When an AlSiCN(100) slab (Pmn2₁) is calculated with DFT-r2SCAN, the surface energy is 2.59 J/m².

We ran DFT-HSE06 on MoF₃ (R3̄c) and found that its volume is 15.7 Å³ per atom. In experiments on it, the volume is 14.10 Å³/atom (diffraction).

We ran DFT-HSE06 on In₅P₃S₃ (Cm) and found that its theoretical least direct gap is 1.81 eV and its theoretical band gap with spin-orbit coupling is 1.81 eV.

When LiC₅H₃O₄N₂·H₂O (P1) is calculated with DFT-HSE06, the theoretical least direct gap is 4.22 eV.

We ran an optimally tuned hybrid on Ca₃Ti₂O₇ (Cmc2₁) and found that its theoretical band gap is 4.64 eV. In experiments on it, the band gap is 3.94 eV (single crystal, 300 K, optical absorption).

When Hf₃Co₂Si₃ (Cmcm) is calculated with DFT-r2SCAN, the volume is 15.0 Å³ per atom.

When Zn4CoO5 (P3m1) is calculated with r2SCAN+U, the density is 5.61 g/cm³ and the energy above competing phases is 2 meV/atom.

When Li₂WO₄-IV is calculated with DFT-r2SCAN, the density is 6.04 g/cm³, the energy above competing phases is 7 meV/atom and the cohesive energy is 5.63 eV/atom.

When ordered Mg₀.₅Hg₀.₅F₂ (P2₁/c) is calculated with the RPA on the volume (on r2SCAN's orbitals), the volume by the RPA is 12.51 Å³ per atom.

When MgHgCd₂S₄ (I4̄2m) is calculated with derived from G₀W₀@HSE06, the widening of HSE06's gap by G0W0 is 0.57 eV.

We ran DFT-PBEsol on VCrGeC (P3̄m1) and found that its volume is 11.2 Å³ per atom.

We ran DFT-r2SCAN on an Ir₃Ge(101) slab (I4/mcm) and found that its work function is 4.98 eV.

When Sc₂TeSe₂ (C2/m) is calculated with DFT-r2SCAN, the volume is 26.3 Å³ per atom.

We ran DFT-r2SCAN on OsB (P6̄m2) and found that its energy of formation is -0.26 eV per atom.

When Mg₆TiO₈ (Fm3̄m) is calculated with the RPA on the bulk modulus (on r2SCAN's orbitals), the bulk modulus by the RPA is 146 GPa.

We ran DFT-r2SCAN on LiBeSb (P6₃mc) and found that its energy of formation is -0.33 eV per atom.